DFT results

formula, space group, system, functional, remark, result, expt.
Cd2SSe, Pmm2, "neutral vacant selenium site (site 1 of 3), 32-site supercell", DFT-HSE06, -, calculated largest energy gap near the Fermi level 1.984 eV; calculated HOMO-LUMO energy gap ΔE_HL 1.984 eV, -
Na2LiRhH6, P-3m1, -, DFT-HSE06, -, calculated largest energy gap near the Fermi level 3.948 eV; calculated HOMO-LUMO energy gap ΔE_HL 3.948 eV, -
Li2Ag2TiS4, I-42m, "V substituting for Ti, 1 in 4", vdW-DF-C09, doubtful, calculated largest energy gap near the Fermi level 0.798 eV, -
chalcopyrite CuAlSe2, -, "substitutional tin on the selenium site, 1 in every 16 substituted", DFT-HSE06, -, calculated largest energy gap near the Fermi level 0.667 eV; calculated HOMO-LUMO energy gap ΔE_HL 0.000 eV; M_tot per cell 0.000 μ_B; maximum spin magnetic moment on a single atom 0.000 μ_B, "undoped CuAlSe2 (I-42d): band gap = 2.74 eV (single crystal, 77 K, photoreflectance A exciton)"
CuBC4N4, P-43m, "substitutional zinc on the nitrogen site, 1 in every 16 substituted", DFT-r2SCAN, doubtful, calculated largest energy gap near the Fermi level 0.953 eV, -
InAl7N8, Pm, "substitutional carbon on the nitrogen site (site 2 of 8), 1 in every 16 substituted", r2SCAN+D3(BJ), "doubtful: the moment doesn't fit the electron count, so bands are partly filled on this k-mesh", calculated largest energy gap near the Fermi level 2.309 eV; calculated HOMO-LUMO energy gap ΔE_HL 0.000 eV, -
Mg2SiO4, P-3m1, "substitutional platinum on the silicon site, 1 in every 6 substituted", DFT-r2SCAN, -, calculated largest energy gap near the Fermi level 2.339 eV; calculated HOMO-LUMO energy gap ΔE_HL 2.339 eV, "undoped Mg2SiO4 (forsterite, Pnma): band gap = 8.7 eV (300 K, normal-incidence specular reflectance)"
fergusonite GdNbO4, -, "substitutional nitrogen on the oxygen site (3-fold site), 1 in every 16 substituted", DFT-HSE06, doubtful, calculated largest energy gap near the Fermi level 2.228 eV, "GdNbO4 (C2/c): optical gap = 4.93 eV (from a fit that allows for excitons, at an unstated temperature, by diffuse reflectance, on a powder)"
Al8PAs5Sb2, Cm, "neutral Al vacancy (site 4 of 8), 32-atom cell", AM05, -, calculated largest energy gap near the Fermi level 0.543 eV; calculated HOMO-LUMO energy gap ΔE_HL 0.000 eV, -
ScGa2AlN4, Cmmm, -, RS-DDH, -, calculated largest energy gap near the Fermi level 1.537 eV; calculated HOMO-LUMO energy gap ΔE_HL 1.537 eV, -
GaAl2BP4, P3m1, -, DFT-PBEsol, -, calculated largest energy gap near the Fermi level 0.756 eV; calculated HOMO-LUMO energy gap ΔE_HL 0.756 eV, -
KNa2Au3As2, R-3m, "neutral K vacancy, 32-atom cell", r2SCAN-L, -, calculated largest energy gap near the Fermi level 0.540 eV; calculated HOMO-LUMO energy gap ΔE_HL 0.000 eV, -
Mg2HgZn3S6, Cm, "substitutional antimony on the zinc site (site 3 of 3), 1 in every 9 substituted", B1WC, doubtful, calculated largest energy gap near the Fermi level 0.958 eV, -
Ba2P7Br, P2_1/m, -, DFT-HSE06, -, calculated largest energy gap near the Fermi level 2.335 eV; calculated HOMO-LUMO energy gap ΔE_HL 2.335 eV, -
PbBi3Fe3TiO12, P1, -, N12-SX, not the ground state, calculated largest energy gap near the Fermi level 2.341 eV; calculated HOMO-LUMO energy gap ΔE_HL 2.341 eV; maximum spin magnetic moment on a single atom 4.050 μ_B, -
Cs3TeO4F, P-43m, "substitutional arsenic on the oxygen site, 1 in every 16 substituted", DFT-PBEsol, doubtful, calculated largest energy gap near the Fermi level 0.946 eV, -